Formula & Space group & Case & Theory & Volume [Å³/atom] & expt. \\
\hline
ordered Hf$_{1.5}$Zr$_{0.5}$N & Amm2, No. 38 & - & r2SCAN & 15.5 & - \\
RuScGe & P$\bar{6}$2m, No. 189 & - & vdW-DF-C09 & 16.0 & - \\
ordered Ge$_{2.5}$Si$_{0.5}$N$_{4}$ & R$\bar{3}$m, No. 166 & - & PET-OMat-S+D3(BJ) (machine-learned potential) & 9.7 & - \\
Ge$_{6}$SeTe$_{5}$ & Cm, No. 8 & +1% isotropic strain within the (001) plane & LDA & 25.7 & - \\
AlCo & R$\bar{3}$m, No. 166 & uniaxially strained by +1.5% along [11$\bar{2}$0] & PBEsol & 12.0 & - \\
Sc2GaN3 & P-3m1 & - & PBE & 10.9 & - \\
CsCl-type ZnAg & - & - & r2SCAN & 15.6 & volume 15.72 Å³/atom (diffraction) \\
Sn$_{2}$Pb$_{5}$S$_{5}$Se$_{2}$ & R3m, No. 160 & +1.5% isotropic strain within the (10$\bar{1}$0) plane & LDA & 25.2 & - \\